Computed values

With PET-OMat-S (machine-learned potential), we obtain for CrFeCo4Ge2 (space group R-3m) a volume of 12 Å³/atom. With PET-OMat-S (machine-learned potential), we obtain for PbHgSeTe (space group Pmm2) a volume of 39 Å³/atom. With MACE-MPA-0 (machine-learned potential), we obtain for InB₄Ge (space group Pmmm) a volume of 11 Å³/atom. With DFT-PBE, we obtain for HfTi2SiO8 (space group C2/m) (+1% biaxial strain in the (001) plane) a volume of 11 Å³/atom. Measurements on PbTe (Fm-3m) find a volume of 33.60 Å³/atom (diffraction). Calculations on rock-salt lead monotelluride (space group Fm-3m) with DFT-r2SCAN yield a volume of 35 Å³/atom. Calculations on Mg2HgZnO4 (space group P4/mmm) with MACE-MPA-0 (machine-learned potential) yield a volume of 12 Å³/atom. In experiments on unstrained TiO2 (I41/amd), the volume is 11.36 Å³/atom (diffraction). Calculations on anatase (titanium(IV) oxide) ((001) in-plane biaxial strain of -0.75%) with CHGNet 0.3.0 (machine-learned potential) yield a volume of 12 Å³/atom. In experiments on TiAu (Pm-3m), the volume is 17.23 Å³/atom (diffraction). With DFT (LDA), we obtain for B11 TiAu (space group P4/nmm) a volume of 16 Å³/atom. Calculations on In2Ga5As7 (space group R3m) (-1% biaxial strain in the (0001) plane) with DFT-PBE yield a volume of 25 Å³/atom. Calculations on PtNiSi₂ (space group Pmn2₁) with PET-OMAD-S (machine-learned potential) yield a volume of 13 Å³/atom. When SiO2 (Fd-3m) at ambient pressure is measured, the volume is 15.04 Å³/atom (diffraction). Calculations on SiO2 (space group Fd-3m) (at 4.5 GPa) with PET-OMat-S (machine-learned potential) yield a volume of 17 Å³/atom. With DFT-PBEsol, we obtain for CsInCl₄ (space group P4₂/nmc) (4 GPa) a volume of 30 Å³/atom. With DFT-PBE, we obtain for NbNiSi4 (space group F222) (at 6 GPa) a volume of 13 Å³/atom. Calculations on Pt₆Au₅Zn (space group P-6m2) ((10-10) in-plane biaxial strain of -0.8%) with PET-MAD-S 1.6 (machine-learned potential) yield a volume of 16 Å³/atom. With DFT-PBE, we obtain for GaAl₂N₃ (space group Cm) ((001) in-plane biaxial strain of +0.5%) a volume of 11 Å³/atom. With DFT-PBEsol, we obtain for GaAlO₃ (space group R3c) ((0001) in-plane biaxial strain of -1.2%) a volume of 9 Å³/atom. Calculations on ordered In₀.₆Ga₀.₄P₀.₆As₀.₄ (space group Imm2) ((001) in-plane biaxial strain of +1%) with SevenNet-l3i5 (machine-learned potential) yield a volume of 26 Å³/atom. Calculations on WSiC₂ (space group P6₃mc) ((10-10) in-plane biaxial strain of -2.4%) with DFT-PBE yield a volume of 11 Å³/atom. With DFT-r2SCAN, we obtain for SnPb2SeTe2 (space group P-3m1) (+1.2% uniaxial strain along [11-20]) a volume of 32 Å³/atom. Calculations on MgPd₆Au (space group P4/mmm) ((110) in-plane biaxial strain of +1.5%) with DFT-PBEsol yield a volume of 15 Å³/atom. With DFT-r2SCAN, we obtain for filled skutterudite LaOs₄Sb₁₂ (4 GPa) a volume of 23 Å³/atom. Calculations on SrCaTi2O6 (space group I-42m) (-0.5% uniaxial strain along [110]) with DFT-PBE yield a volume of 12 Å³/atom. With PET-OMat-S (machine-learned potential), we obtain for Pb₃ZrTi₂O₉ (space group Pmm2) a volume of 14 Å³/atom. With DFT (LDA), we obtain for TaRuCo2 (space group P4/mmm) a volume of 12 Å³/atom.